DFT results

[r²SCAN] Hf2Zr2Pd in C2/m, monoclinic: Im ε_inter at ħω = 3 eV = 14, Im ε_inter at ħω = 5 eV = 9.8
[r²SCAN] Sr2PdPtZn in Imm2, orthorhombic: heat of formation = -0.73 eV/atom
[r2SCAN+U] MgNi2O3 in P-3m1, trigonal: E_above_hull = 11 meV/atom, D_calc = 5.71 g/cm^3
[HSE06] MnS2 in Fd-3m: theoretical band gap = 0.18 eV; vs lab value: MnS2 (Pa-3): band gap = 2.0 eV (approximate value quoted from Zhou et al.)
[r²SCAN] Cm5Ru2O12 in C2/m: DOS effective mass md* of the conduction band = 4.7 mₑ, effective conduction band density of states (300 K) = 2.5e+20 cm⁻³, ΔE to next CB (same spin) = 0.01 eV, hole mass = 3.9 mₑ, hole DOS effective mass = 5.0 mₑ, effective density of states in the valence band at 300 K = 2.8e+20 cm⁻³
[r2SCAN+rVV10] Cu(C3H4O3N)2·2H2O in P-1, triclinic: pressure derivative of the band gap = -66.7 meV/GPa, theoretical band gap volume deformation potential = 1.13 eV, theoretical dE_g^dir/d ln V = 1.11 eV, bulk modulus (K) = 16.9 GPa
[r²SCAN] Er2YbS4 in Pnma, orthorhombic (remark: 4f levels left out): Fermi-level density of states g(EF) in the presence of SOC = 0.74 per eV per atom
[r²SCAN] La2NiCu3Ge4 in P-4m2, tetragonal: unscreened plasma frequency = 4.24 eV, vF,rms = 5.12 ×10⁵ m/s, product of electrical resistivity ρ and carrier mean free path λ = 14.9 ×10⁻¹⁶ Ω m², minimum plasma frequency = 3.32 eV, maximum Drude plasma frequency = 4.63 eV, ρλ product along the best axis = 12.7 ×10⁻¹⁶ Ω m²
[r²SCAN] SrAu3In4 in P4/mmm, tetragonal: heat of formation = -0.52 eV/atom
[r²SCAN] CoNi2As4 in C2/m: DOS at the Fermi level = 0.39 per eV per atom
[r²SCAN] CaLa2Cu4Si4 in Immm: number of 3p electrons per silicon atom in filled states = 3.4, occupied Si 3p band center relative to the Fermi level = -2.61 eV
[r2SCAN+rVV10] Ag5MgCl12 in C2/m, monoclinic: number of 4d electrons per silver atom in filled states = 9.5, normalized first moment of the occupied Ag 4d projected density of states about the VBM = -3.25 eV, number of 3p electrons per chlorine atom in filled states = 5.5, normalized first moment of the occupied Cl 3p projected density of states about the VBM = -2.53 eV